formula & space group & functional & remark & heat of formation [eV atom⁻¹] & measured \\
\hline
ScZrPtPd & F-43m & WC & doubtful: it includes the strain energy of another functional's geometry & -0.9 & - \\
AlGa3S4I4 & Cm & HSE06+D3(BJ) & - & -1.0 & - \\
Nb5Co4Ru2Pt & Imm2 & GGA-PBEsol & - & -0.2 & - \\
Zr3C2O & C2/m & AM05 & doubtful: it includes the strain energy of another functional's geometry & -1.6 & - \\
anti-rutile Ti2N & - & GGA-PBEsol & - & -1.5 & formation enthalpy = -397.4 kJ/mol (handbook value quoted as experimental) \\
Al3GaP3Sb & Amm2 & vdW-DF3-opt1 & - & -0.4 & - \\
CaAg2In & Fm-3m & PET-OMAD-S (machine-learned potential) & - & -0.3 & - \\
Sc6Ge2N & Fm-3m & r²SCAN & - & -0.9 & - \\
HfCoSi & P4/nmm & SevenNet-l3i5 (machine-learned potential) & - & -0.9 & - \\
SrNi2Si2 & I4/mmm & MACE-MPA-0 (machine-learned potential) & - & -0.6 & - \\
SrPd4Si4 & I4/m & PET-OMat-S (machine-learned potential) & - & -0.7 & - \\
HfIn2 & I41/amd & GGA-PBEsol & - & -0.2 & - \\
Pt2PdSe6 & P-31m & PET-OMAD-S (machine-learned potential) & doubtful: it includes the strain energy of another functional's geometry & -0.4 & - \\
BaAgSeF & P4/nmm & r2SCAN+SOC & doubtful: it includes the strain energy of another functional's geometry & -2.3 & - \\
NaH3Si2O6 & Fdd2 & MACE-MPA-0 (machine-learned potential) & - & -2.2 & - \\
Mg3In2Ga & Cmmm & GGA-PBEsol & - & -0.1 & - \\
ZnGaAlO4 & Imma & LDA & - & -2.5 & - \\
Ba3CaRu4O12 & Amm2 & SevenNet-0 (machine-learned potential) & - & -1.8 & - \\
CsMgH3 & R-3m & HSE06 & doubtful: it includes the strain energy of another functional's geometry & -0.3 & - \\
Hf2BC3 & Imm2 & r²SCAN & - & -0.2 & - \\
AlGaP2Te4Se4 & P1 & vdW-DF3-opt1 & doubtful: it relaxed to a cell whose proportions differ from the given one's by over 8% & -0.2 & - \\
Yb2AgAuIn4 & Amm2 & PET-OMat-S (machine-learned potential) & - & -0.4 & - \\
ZrPtSSe3 & Pm & MS1 & doubtful: it includes the strain energy of another functional's geometry & -0.9 & - \\
TaFeP & Pnma & r²SCAN & - & -0.7 & - \\
Ca3Zn2Ga & P-3m1 & GGA-PBEsol & - & -0.3 & - \\
Pt3Ni4 & R3m & WC & doubtful: it includes the strain energy of another functional's geometry & 0.0 & - \\
CaMgO4 & P21/c & r²SCAN & - & -2.0 & - \\
Fr3Cu2AgSb2 & C2/m & GGA-PBEsol & - & -0.2 & - \\
Ta6TiC7 & R-3m & r²SCAN & - & -0.8 & - \\
Y4PtZn2Al & R-3m & BEEF-vdW & doubtful: it includes the strain energy of another functional's geometry & -0.6 & - \\
Ba2ZnCdO2S2 & Cm & MS1 & doubtful: it includes the strain energy of another functional's geometry & -1.8 & - \\
Ba2Ag2Cu2SeS3 & Cm & BEEF-vdW & - & -1.0 & - \\